Calculated properties

CsSnI2Br [Pmmm] by rSCAN → theoretical minimum direct energy gap 1.883 eV [lab value: CsSnI2Br (alloy, Pm-3m): band gap = 1.37 eV (film, optical absorption onset)]
C6H4Br2O2Se [Pc], under 2 GPa by r²SCAN+D3(BJ)-ATM → theoretical minimum direct energy gap 3.131 eV
Sn2SeSO10 [C2], at 3 GPa by HSE06 → theoretical minimum direct energy gap 4.474 eV
PbCd2Se2Te [P3m1] by rSCAN (remark: doubtful: the gap is so narrow that the bands may be crossed or inverted) → theoretical minimum direct energy gap 0.773 eV
Tl2SeCl4Br2 [I4/mmm] by TM → theoretical minimum direct energy gap 2.521 eV
chalcopyrite cadmium tin phosphide, (001) in-plane biaxial strain of -3% by HSEsol → theoretical minimum direct energy gap 1.177 eV [lab value: unstrained CdSnP2 (chalcopyrite, I-42d): band gap = 1.17 eV (direct, lowest interband transition A)]
SrNiSO6 [P312], (0001) in-plane biaxial strain of +0.5% by PBEsol → theoretical minimum direct energy gap 1.089 eV
PbCd2Se3 [C2/c] by r²SCAN50 → theoretical minimum direct energy gap 3.590 eV
Na2PdO3 [C2/m] by CAM-B3LYP → theoretical minimum direct energy gap 6.134 eV
SrHOF [P6_3mc] by HSE06 → theoretical minimum direct energy gap 6.615 eV
Na4Li4HfTiO8 [P-1] by M08-SO → theoretical minimum direct energy gap 6.785 eV
LaAuSe [P4/nmm] by sX-LDA (remark: doubtful: the gap is so narrow that the bands may be crossed or inverted) → theoretical minimum direct energy gap 1.527 eV